Calculated properties

1. In (space group #63): SG4 (remark: without LO-TO splitting) highest zone-center phonon frequency 126 cm-1
2. Cd3SnS2Te2 (space group #156), at a pressure of 6 GPa: r2SCAN (remark: without LO-TO splitting) highest zone-center phonon frequency 296 cm-1
3. LaRu (space group Pm-3m): rev-vdW-DF2 (remark: without LO-TO splitting) highest zone-center phonon frequency 108 cm-1
4. Ta3Co (space group #123): r2SCAN (remark: without LO-TO splitting) highest zone-center phonon frequency 206 cm-1
5. SrTiPt2Sn (space group I-4m2): r2SCAN (remark: without LO-TO splitting) highest zone-center phonon frequency 225 cm-1
6. TaSi5C6 (space group #156): PET-OMAD-S (machine-learned potential) (remark: without LO-TO splitting) highest zone-center phonon frequency 861 cm-1
7. ScSnTe (space group #129), -1% equibiaxial strain in (001): SevenNet-0 (machine-learned potential) (remark: without LO-TO splitting) highest zone-center phonon frequency 194 cm-1
8. MgLa2HfO6 (space group #148): LDA+U (remark: without LO-TO splitting) highest zone-center phonon frequency 729 cm-1
9. LiVF6 (space group #12), [001] axis strained uniaxially by +1.2%: r2SCAN (remark: without LO-TO splitting) highest zone-center phonon frequency 688 cm-1
10. CsYCdBr6 (space group #149): PET-OMAD-S+D3(BJ) (machine-learned potential) (remark: doubtful: it relaxed to a cell whose proportions differ from the given one's by over 8%; without LO-TO splitting) highest zone-center phonon frequency 208 cm-1
11. La2InSi (space group #123): PBEsol (remark: without LO-TO splitting) highest zone-center phonon frequency 236 cm-1
12. galena (PbS) (space group Fm-3m), +1% biaxial strain in the (111) plane: PBEsol (remark: without LO-TO splitting) highest zone-center phonon frequency 73 cm-1; vs experiment: unstrained PbS (Fm-3m): highest zone-centre phonon = 65.04 cm⁻¹ (300 K, zone-centre TO phonon)
13. K2PtF6 (space group #225): vdW-DF2 (remark: without LO-TO splitting) highest zone-center phonon frequency 531 cm-1
14. Ge5Si2C (space group #156): PBEsol (remark: without LO-TO splitting) highest zone-center phonon frequency 729 cm-1
15. V2Mn (space group #139), -1.5% equibiaxial strain in (110): HSE06 (remark: without LO-TO splitting) highest zone-center phonon frequency 408 cm-1
16. Zn4S3Te (space group R3m), -4.5% uniaxial strain along [0001]: PBEsol (remark: without LO-TO splitting) highest zone-center phonon frequency 349 cm-1
17. Ca2AlAsO6 (space group #225): r2SCAN (remark: without LO-TO splitting) highest zone-center phonon frequency 887 cm-1
18. InGa5PSb5 (space group #25): r2SCAN (remark: without LO-TO splitting) highest zone-center phonon frequency 310 cm-1
19. ilmenite-type SnTiO3: PBEsol (remark: without LO-TO splitting) highest zone-center phonon frequency 683 cm-1; vs experiment: highest zone-centre phonon = 706 cm⁻¹ (powder, 300 K, Raman)
20. Cd4HgSeTe4 (space group #82): PET-MAD-S 1.6 (machine-learned potential) (remark: without LO-TO splitting) highest zone-center phonon frequency 165 cm-1
21. SnPt3Ge2 (space group #191): LDA (remark: without LO-TO splitting) highest zone-center phonon frequency 246 cm-1
22. Mg2Cd2S3Te (space group #160): r2SCAN (remark: without LO-TO splitting) highest zone-center phonon frequency 377 cm-1
23. InGa2BP4 (space group #160), -0.5% equibiaxial strain in (0001): PET-OMat-S (machine-learned potential) (remark: without LO-TO splitting) highest zone-center phonon frequency 706 cm-1
24. NbCr2C2N (space group Amm2): HSE06 (remark: without LO-TO splitting) highest zone-center phonon frequency 687 cm-1
25. AgHg2ScSe4 (space group I-42m): SevenNet-l3i5 (machine-learned potential) (remark: without LO-TO splitting) highest zone-center phonon frequency 228 cm-1
26. Fe3PtPd2 (space group #65): HSE06 (remark: doubtful: it relaxed to a cell whose proportions differ from the given one's by over 8%; without LO-TO splitting) highest zone-center phonon frequency 229 cm-1
27. VRh (space group #10), (001) biaxial strain, ε∥ = +2%, ε⊥ = 0: PET-OMat-S (machine-learned potential) (remark: without LO-TO splitting) highest zone-center phonon frequency 265 cm-1
28. LaSc2In3 (space group #123): vdW-DF3-opt1 (remark: without LO-TO splitting) highest zone-center phonon frequency 192 cm-1
29. AlSb (space group F-43m), +0.75% shear strain between [110] and [001]: optB88-vdW (remark: without LO-TO splitting) highest zone-center phonon frequency 308 cm-1; vs experiment: unstrained AlSb (F-43m): highest zone-centre phonon = 319 cm⁻¹ (infrared reststrahlen reflectivity)
30. Ge (space group #96): PBEsol (remark: without LO-TO splitting) highest zone-center phonon frequency 283 cm-1; vs experiment: Ge (diamond, Fd-3m): highest zone-centre phonon = 300.7 cm⁻¹ (single crystal, 298 K, Raman scattering)
31. AuCuZnAl (space group F-43m): PBEsol (remark: without LO-TO splitting) highest zone-center phonon frequency 241 cm-1
32. Sn2Be2SSe3 (space group P3m1): r2SCAN (remark: without LO-TO splitting) highest zone-center phonon frequency 524 cm-1